Calculated properties

Calculations on Cu2 Pd8 S1 (Immm) with HSE06 hybrid DFT yield a calculated electronic band gap of 0.00 eV.

Calculations on As2 Ba1 Cr1 O8 (C2/m) with HSE06 hybrid DFT yield a calculated electronic band gap of 2.39 eV.

Calculations on Eu1 S3 Zr1 (Pnma) with HSE06 hybrid DFT yield a calculated electronic band gap of 0.53 eV. Measurements on it find an optical gap of 1.09 eV (at an unstated temperature, by ultraviolet-visible-near-infrared spectroscopy).

With r2SCAN+U, we obtain for Co1 F6 Rh1 (P-1) a calculated electronic band gap of 0.29 eV.